- tetragonal Ag1 Sb1 Se2 (P4/mmm, tetragonal): GGA-PBE N(E) within ~0.2 eV of EF 0.285 states/eV per atom, average band velocity magnitude at EF 4.191 10⁵ m/s
- LaGaGe (I41md): GGA-PBEsol N(E) within ~0.2 eV of EF 0.339 states/eV per atom
- trigonal Hf1 Mo1 N2 (P-3m1, trigonal), [1-100] axis strained uniaxially by +2.25%: LDA N(E) within ~0.2 eV of EF 0.338 states/eV per atom
- cubic Co (Fm-3m, cubic): GGA-PBEsol N(E) within ~0.2 eV of EF 1.122 states/eV per atom, average band velocity magnitude at EF 3.862 10⁵ m/s, spin polarization near the Fermi level -73.22 %, max. atomic spin moment ms 1.706 μ_B [lab value: Co (cubic close-packed (fcc), nanocrystalline, Fm-3m): ordered moment = 1.8 μB (film, 21.6 nm, for Co, 300 K, SQUID magnetometry)]
- Ru2N (R-3m), +5.4% shear strain between [0001] and [1-100]: GGA-PBE N(E) within ~0.2 eV of EF 1.083 states/eV per atom, average band velocity magnitude at EF 4.195 10⁵ m/s, strain energy 3.885 meV/atom, shear stress component 1.978 GPa
- monoclinic C2 Ge3 Si4 Sn1 (Cm, monoclinic), uniaxial strain ∥ [001]: +2%, transverse dimensions constant: MS2 N(E) within ~0.2 eV of EF 0.032 states/eV per atom
- Cd2SSe (R-3m): LDA (remark: doubtful) N(E) within ~0.2 eV of EF 0.151 states/eV per atom
- hexagonal Co5 Ru3 (P-6m2, hexagonal): PW91 N(E) within ~0.2 eV of EF 1.063 states/eV per atom, spin polarization near the Fermi level -45.04 %, max. atomic spin moment ms 1.713 μ_B
- orthorhombic Al1 B1 N1 Sb1 (Pmm2, orthorhombic): r²SCAN N(E) within ~0.2 eV of EF 0.226 states/eV per atom
- monoclinic Pd1 Pt1 Se2 Te2 (P2/m, monoclinic): r²SCAN N(E) within ~0.2 eV of EF 0.384 states/eV per atom
- orthorhombic Cu1 Sn4 (Ccce, orthorhombic), [010] axis strained uniaxially by -3%: WC (remark: doubtful) N(E) within ~0.2 eV of EF 0.466 states/eV per atom
- cubic Al2 Ru1 Ti1 (Fm-3m, cubic), in the RuNiAl2 lattice: r²SCAN N(E) within ~0.2 eV of EF 0.854 states/eV per atom, average band velocity magnitude at EF 2.879 10⁵ m/s, spin polarization near the Fermi level 76.55 %, max. atomic spin moment ms 0.430 μ_B
- rhombohedral Ir1 Pd1 (R-3m, rhombohedral), biaxial ε∥ = +2.4%, (0001) plane: revPBE (remark: doubtful: the average over energy may be far from the value at the Fermi level itself, and can even change the other way) N(E) within ~0.2 eV of EF 1.183 states/eV per atom
- orthorhombic Nb1 Si6 W2 (C222, orthorhombic), [100] axis strained uniaxially by +2%: r²SCAN N(E) within ~0.2 eV of EF 0.232 states/eV per atom, strain energy 6.335 meV/atom, tension-positive uniaxial stress 7.180 GPa
- hexagonal N2 Pb1 Si1 (P-6m2, hexagonal): GGA-PBEsol N(E) within ~0.2 eV of EF 0.594 states/eV per atom, average band velocity magnitude at EF 4.451 10⁵ m/s
- rhombohedral Hf1 Ni1 Si4 (R-3m, rhombohedral): GGA-PBE N(E) within ~0.2 eV of EF 0.321 states/eV per atom